First-principles data

formula  symmetry  system  measured  functional  remark  result
Rh2Zn  I4/mmm  (001) surface, 10.9 Å film  -  GGA-PBEsol  -  D(E) averaged from about 0.2 eV below to about 0.2 eV above EF 1.725 states/eV per atom
In2Ga2As3Sb  Pmm2  Ge substituting for Ga (next to 4 As), 1 in 8  -  GGA-PBEsol  doubtful: the k-mesh, or the interpolation on it, may be too coarse  substitution energy 0.86 eV
In3Al3P4Sb2  P1  neutral In antisite on the Sb site (In_Sb) (next to 1 Al and 3 In), 24-atom host supercell, chemical potentials taken from the elemental phases  -  r2SCAN meta-GGA  -  defect formation enthalpy ΔHf 1.70 eV
CaMgSc2Zn4  R-3m  -  -  MS-PBEl  -  D(E) averaged from about 0.4 eV below to about 0.4 eV above EF 0.513 states/eV per atom
PbSnS2  R3m  S-site Sb (Sb_S) (6-fold site), site fraction 1/14  -  r2SCAN+rVV10  -  substitution energy 1.58 eV
RbLi2BiCl6  R-3  -  -  DFT-LDA  doubtful: it includes the strain energy of another functional's geometry  enthalpy of formation -1.71 eV/atom
chalcopyrite AgAlSe2  I-42d  -  band gap = 2.5 eV  rev-vdW-DF2  -  calculated largest Eg near the Fermi energy 1.094 eV; calculated HOMO-LUMO energy gap ΔEHL 1.094 eV
YZnSn2  -  (100) slab, roughly 9 angstroms thick  -  GGA-PBEsol  -  work function 3.90 eV
MgPd2Ga(110) surface  Fm-3m  slab thickness = 8.7 Å  -  GGA-PBEsol  -  surface energy γ 1.18 J/m^2
Zr3Ti2Zn  -  (110) slab, roughly 9 angstroms thick  -  HSE06 hybrid DFT  -  work function 3.95 eV
orthorhombic barium vanadium trisulfide(010) surface  -  slab thickness = 17.1 Å  -  GGA-PBEsol  -  calculated energy gap 0.00 eV
Ba2Au2SnAs(11-20) surface  P-6m2  slab thickness = 9.2 Å  -  GGA-PBEsol  -  D(E) averaged from about 0.2 eV below to about 0.2 eV above EF 0.642 states/eV per atom